First-principles data

With r2SCAN+rVV10, we obtain for Nb2CdC in R-3m a net magnetic moment μ of 0.00 μB per atom.
With r2SCAN, we obtain for ZnBe3Se4 in I-42m a mean atomic volume of 18.5 Å^3/atom.
Calculations on Hf2SnB2 in R-3m with r2SCAN yield a crystal density of 11.24 g/cm^3, a cohesive energy (E_coh) of 6.40 eV per atom and a N(EF) of 0.32 per eV per atom.
Calculations on MgGeO3 in C2/m with r2SCAN yield a mean atomic volume of 10.8 Å^3/atom. Measurements on MgGeO3 (C2/c) find a volume of 10.88 Å³/atom (293 K, diffraction).
With PBE, we obtain for MgAuAl in Pnma an E_form of -0.50 eV per atom.
With HSE06, we obtain for LiCuIn2S4 in I-4 an E_form of -0.85 eV per atom.
Calculations on CaGa2Se2Br2 in P3m1 with r2SCAN yield a mh* along the heaviest direction of 2.45 m₀, a separation ΔE between the top valence band and the next lower band at the hole band edge of 1.16 eV, a minimum CB to CB+1 separation ΔE_min around the CBM of 0.97 eV, a minimum energy spacing between the highest and second-highest valence bands near the band edge of 0.98 eV and a r2SCAN mean in-plane electron effective mass me* of 0.17 m₀.
With r2SCAN, we obtain for K2Tl2V2O7 in P-3m1 (remark: or more) an effective electron mass mn* in the direction of largest mass of 50 m₀.
Calculations on BNH2 in R3m with r2SCAN+rVV10 yield an E_form of -0.66 eV per atom.
With r2SCAN+D4, we obtain for rhombohedral Sb2Se3 in R-3m a crystal density of 5.83 g/cm^3 and an energy above the convex hull of competing phases of 19 meV per atom. When Sb2Se3 (Pnma) is measured, the density is 5.81 g/cm³ (300 K).
Calculations on RaGaBO4 in I-4 with r2SCAN yield a maximum phonon frequency ω_max at the Gamma point (no NAC) of 915 cm^-1, a frequency of the most intense IR-active mode of 806 cm^-1, a relative contribution of the strongest band to the total infrared intensity of 51 %, a maximum IR mode intensity of 3164 km/mol per formula unit and a volume-normalised total infrared band strength of 62.09 km/mol per Å³.
With r2SCAN, we obtain for ScZr2Sn in Cmcm a net magnetic moment μ of 0.00 μB per atom.
With r2SCAN, we obtain for Ca3NiPt2Cd3 in P-62m a mean atomic volume of 21.3 Å^3/atom.
With r2SCAN, we obtain for BaSbS3 in P21/c a crystal density of 3.84 g/cm^3, an energy above the convex hull of competing phases of 109 meV per atom and a cohesive energy (E_coh) of 3.80 eV per atom.
Calculations on Cs5AgCl4 in R-3m with r2SCAN yield a net magnetic moment μ of 0.00 μB per atom.
With r2SCAN, we obtain for Re2Pt in P63/mmc a mean atomic volume of 14.8 Å^3/atom.